Computed values

When SrZr4Al2C3 in P-3m1, no. 164 is calculated with r²SCAN, the average volume per atom is 17.8 Å³ per atom.
When NbInGa6Sb8 in F-43m is calculated with r2SCAN+rVV10, the average volume per atom is 29.8 Å³ per atom.
When Sc7Ge2B10Bi in P3m1, no. 156 is calculated with r²SCAN, the average volume per atom is 12.9 Å³ per atom.
When CaLaAlGeN4 in I-4, no. 82 is calculated with HSE, the average volume per atom is 13.5 Å³ per atom.
We ran r²SCAN on LiRuAlSi in P4mm and found that its average volume per atom is 12.9 Å³ per atom.
When Sr3Bi2Si3S12 in Ia-3d, no. 230 is calculated with r2SCAN+rVV10, the average volume per atom is 24.2 Å³ per atom.
When TiO2 in C2/m, no. 12 is calculated with HSE, the average volume per atom is 11.8 Å³ per atom. As measured, TiO2 (P42/mnm) has a volume of 10.41 Å³/atom (diffraction).
When CsGe4BSe10 in I-4, no. 82 is calculated with r2SCAN+rVV10, the average volume per atom is 34.8 Å³ per atom.
We ran HSE on Zn2SeS in P-4m2, no. 115 and found that its average volume per atom is 21.5 Å³ per atom.
When Mn2FeCo3Si2 in R3m is calculated with r²SCAN, the average volume per atom is 11.0 Å³ per atom.
We ran r2SCAN0 on Sr3Y8CrF32 in P1, no. 1 and found that its average volume per atom is 13.4 Å³ per atom.
When MnIn23As8Se23Br in Cm, no. 8 is calculated with r2SCAN+rVV10, the average volume per atom is 29.2 Å³ per atom.
When delafossite CuCoO2 in R-3m, no. 166 is calculated with r2SCAN+U, the average volume per atom is 9.8 Å³ per atom. Experimentally, CuCoO2 (R-3m) has a volume of 10.05 Å³/atom (diffraction).
When NiP in Pbca is calculated with r²SCAN, the average volume per atom is 12.5 Å³ per atom. Measurements on NiP (Pbca) find a volume of 12.72 Å³/atom (diffraction).
When NiHf11O24 in P1 is calculated with r²SCAN, the average volume per atom is 11.4 Å³ per atom.
When Cu2MgTiTe4 in P-42m, no. 111 is calculated with r2SCAN+rVV10, the average volume per atom is 28.5 Å³ per atom.
We ran HSE on InGaN2 in Pna2_1, no. 33 and found that its average volume per atom is 13.2 Å³ per atom.
We ran r²SCAN on Zn2SiS4 in C2, no. 5 and found that its average volume per atom is 20.6 Å³ per atom.
We ran r²SCAN on HfMnBi in P4/nmm, no. 129 and found that its average volume per atom is 23.3 Å³ per atom.
We ran r²SCAN on BaSr(O2)2 in P4/mmm, no. 123 and found that its average volume per atom is 15.4 Å³ per atom.
We ran r²SCAN on CaCdGe2N4 in I-4, no. 82 and found that its average volume per atom is 13.3 Å³ per atom.
We ran r²SCAN on W4Ni5Pt3 in P2, no. 3 and found that its average volume per atom is 13.4 Å³ per atom.
When Ba2Sr2Ca2H7Cl4F in Pccm is calculated with r²SCAN, the average volume per atom is 18.9 Å³ per atom.
When spinel Y2ZnSe4 is calculated with r2SCAN+rVV10, the average volume per atom is 26.6 Å³ per atom.